Simulation summary

beta-copper(I) iodide (P-3m1)
functional: r2SCAN+D3(BJ)
heat of formation: -0.35 eV atom⁻¹
lab value: CuI (marshite, F-43m): formation enthalpy -67.8 kJ/mol (298 K)

orthorhombic BaSrHfTiO<sub>6</sub> (Pmmm), -3% uniaxial strain along [001]
functional: PBE+U
mean atomic volume: 13.5 Å³ per atom

Pb<sub>2</sub>Sn<sub>2</sub>I<sub>7</sub>Br, sheet, +4% biaxial strain in its plane
functional: PBEsol
total energy per atom referenced to zero strain: 10.59 meV per atom
mean normal membrane stress (tension positive): 0.664 N/m

CaZrCo4Si4 (C2/m), -2.25% uniaxial strain along [010], other dimensions held
functional: PET-OMat-S (machine-learned potential)
total energy per atom referenced to zero strain: 5.820 meV per atom
uniaxial stress σ (positive in tension): -5.911 GPa

hexagonal Li<sub>2</sub>CuNbO<sub>4</sub> (P-6m2)
functional: PBE
remark: doubtful: it includes the strain energy of another functional's geometry
heat of formation: -1.75 eV atom⁻¹

monoclinic Al<sub>2</sub>GeSiO<sub>7</sub> (Cm), -2.25% biaxial strain in the (001) plane
functional: HSE06@PBE
computed direct gap E<sub>g</sub>,dir: 5.621 eV

orthorhombic cesium strontium bromide (CsSrBr<sub>3</sub>) (Pnma)
functional: LDA
remark: doubtful: it includes the strain energy of another functional's geometry
heat of formation: -2.27 eV atom⁻¹

HgCr2S4 (Fd-3m), +0.5% uniaxial strain along [001]
functional: PBEsol
computed E<sub>gap</sub>: 0.00 eV
lab value: unstrained HgCr2S4 (spinel, Fd-3m): optical gap 1.4 eV (298 K)

CsMgF3 (Pm-3m), on the lattice of RbMgF3
functional: LDA
directionally averaged hole effective mass (harmonic mean): 1.120 m_e

Ba2SrHf3O9 (Pmm2)
functional: vdW-DF-cx
computed direct gap E<sub>g</sub>,dir: 3.806 eV

Ba4MnOs2O12 (R3m)
functional: PBE+U
total magnetic moment per atom: 0.16 μ_B/atom

monoclinic AgLiH<sub>2</sub>O<sub>2</sub> (Pm), at 8 GPa
functional: RPBE
mean atomic volume: 9.7 Å³ per atom

trigonal MgCdZnS<sub>3</sub> (P3m1)
functional: PBEsol
heat of formation: -0.84 eV atom⁻¹

β-cobalt
functional: PBEsol
Θ<sub>D</sub> (elastic): 529.1 K
lab value: Debye temperature 410 K (cubic)

YbMg2Bi2 (P-3m1), +2.4% biaxial strain in the (0001) plane
functional: PBE
mean atomic volume: 31.1 Å³ per atom
lab value: unstrained YbMg2Bi2 (P-3m1): volume 29.57 Å³/atom (173 K, diffraction)

rutile (titanium dioxide)
functional: PBE
remark: without LO-TO splitting
highest phonon wavenumber at q = 0 (without LO–TO splitting): 769 cm-1
lab value: highest zone-centre phonon 826 cm⁻¹ (rutile, Raman-active B2g mode)

tetragonal CoCuInAl (P4mm)
functional: PBE
total magnetic moment per atom: 0.14 μ_B/atom

Ga2Al5As7 (C2), -1.5% biaxial strain in the (100) plane
functional: PBEsol
average electron effective mass: 0.33 m_e

orthorhombic CsFeS<sub>2</sub> (Immm)
functional: PBE
largest single-site spin moment (m<sub>max</sub>): 2.785 μ_B

CsCuO2 (Cmcm), -1.5% biaxial strain in the (001) plane
functional: PBEsol
remark: doubtful
average electron effective mass: 5.12 m_e

hexagonal AlB<sub>5</sub>As<sub>6</sub> (P-6m2)
functional: PBE+D3(BJ)
calculated density: 3.858 g/cc
average distance from each atom to its closest neighbor: 2.031 Å
a: 3.518 Å
c-axis length: 21.31 Å
average distance from the As site to its 3 nearest neighbors: 2.031 Å

monoclinic CdMg<sub>3</sub>Se<sub>2</sub>Te<sub>2</sub> (Pm)
functional: PBEsol
average distance from the Mg site to its 4 nearest neighbors: 2.688 Å

tetragonal Cd<sub>2</sub>GaNbO<sub>6</sub> (P4/mmm), on the lattice of Pb2GaNbO6
functional: PBEsol
remark: doubtful
N(E) within ~0.2 eV of E<sub>F</sub>: 0.040 states/eV per atom

trigonal Al<sub>6</sub>N<sub>5</sub>P (P3m1), -1% biaxial strain in the (0001) plane
functional: PBEsol
a: 3.172 Å
c-axis length: 15.96 Å
calculated density: 3.140 g/cc
average distance from each atom to its closest neighbor: 1.930 Å
minimum first-shell coordination distance d<sub>min</sub> of Al: 1.901 Å
maximum distance from Al to its first-shell neighbors: 1.918 Å